| Crystal | Symmetry | Functional | Shear modulus of elasticity [GPa] | Elastic modulus (E) [GPa] | experimental value |
|---|---|---|---|---|---|
| Mo3O8 | C2/m | r2SCAN+U | 13 | 34 | - |
| CsLaO2 | R-3m, no. 166 | r²SCAN | 34 | 87 | - |
| Rb2HfGeO5 | Cmcm | r²SCAN | 51 | 134 | - |
| NiPb | P4/nmm | r²SCAN | 8 | 23 | - |
| La3ThRu6Os2 | R-3m | r²SCAN | 30 | 85 | - |
| δ-MoN | P6_3mc, no. 186 | GGA-PBEsol | 232 | 575 | shear modulus 190 GPa (ultrasonic sound velocities) |
| Na2S2O7 | P-1, no. 2 | r²SCAN | 13 | 33 | - |
| HfVSi2 | Pbam, no. 55 | r²SCAN | 118 | 285 | - |
| Bi6MoO12 | R-3, no. 148 | r²SCAN | 28 | 73 | - |
| ScW2Mo | F-43m, no. 216 | r²SCAN | 74 | 199 | - |
| Ti2Ge2N | P6_3/mmc, no. 194 | GGA-PBEsol | 75 | 194 | - |
| Mn3Fe | Pmmm, no. 47 | r²SCAN | 55 | 136 | - |
| LaPtSi | I4_1md, no. 109 | r²SCAN | 39 | 105 | - |
| K2NiF4-type Ca2GeO4 | - | r2SCAN+rVV10 | 99 | 245 | - |
| MnNi2CdSn | P3m1, no. 156 | r²SCAN | 50 | 130 | - |
| La3ZnAlO7 | P6_3, no. 173 | r²SCAN | 54 | 142 | - |
| Ba6Ca2As2Te5 | R-3m | r2SCAN+rVV10 | 20 | 50 | - |
| Ni2Fe3RhO8 | C2/m, no. 12 | r2SCAN+U | 70 | 188 | - |
| Hf4C3N | Pm-3m, no. 221 | r²SCAN | 207 | 489 | - |
| MoSn15Ge31Si16As | P1, no. 1 | r²SCAN | 46 | 113 | - |
| TiAs2O7 | P2_1/c, no. 14 | r²SCAN | 35 | 80 | - |
| Ba7Co2Ta3Nb2O21 | R-3m | r²SCAN | 73 | 187 | - |
| Ag2Ga2Te3Se | C2, no. 5 | r2SCAN+rVV10 | 17 | 46 | - |
| LaCu9Cd2 | P6_3/mmc, no. 194 | r²SCAN | 42 | 113 | - |
| Cs3Ta2As4O12Cl | P-1, no. 2 | r²SCAN | 13 | 33 | - |
| Sr6Ga2O8(NH2)F | C2, no. 5 | r²SCAN | 42 | 107 | - |
| CrOF | P-3 | r2SCAN+U+rVV10 | 37 | 95 | - |
| Hf26Nb2Mo4C19N13 | P4/mmm, no. 123 | r²SCAN | 187 | 454 | - |
| Mo2CoAs3 | Pnma | r²SCAN | 83 | 206 | - |
| Sc3RuBr4 | Pnma | r2SCAN+rVV10 | 14 | 35 | - |
| K4Na14Ba9O18 | C2/m, no. 12 | r2SCAN+rVV10 | 28 | 70 | - |
| Mg3CuAu9Zn7 | Pmmm | r²SCAN | 26 | 73 | - |